Simulation summary

When Pb1 Se1 in P6_3/mmc, No. 194 is calculated with r2SCAN+rVV10, the volume per atom is 35.4 A^3/atom. In the lab, Pb1 Se1 (Fm-3m) shows a volume of 28.45 Å³/atom (120 K, diffraction). We ran r2SCAN+rVV10 on C16H13BrO4 in P-1, No. 2 and found that its volume per atom is 9.8 A^3/atom. We ran r2SCAN+rVV10 on C2 I3 La3 in C222_1, No. 20 and found that its volume per atom is 29.6 A^3/atom. We ran r2SCAN on Au3 Cu2 Pt1 in C2/m, No. 12 and found that its volume per atom is 15.2 A^3/atom. When UCo2Si2 in I4/mmm is calculated with r2SCAN, the volume per atom is 14.8 A^3/atom. When La1 Ni1 Rh1 in Imma, No. 74 is calculated with r2SCAN, the volume per atom is 17.4 A^3/atom. We ran r2SCAN on Ti8CrGe2 in Immm and found that its volume per atom is 16.1 A^3/atom. We ran r2SCAN on Cs2 Ga9 Rb1 in I-4m2, No. 119 and found that its volume per atom is 25.6 A^3/atom.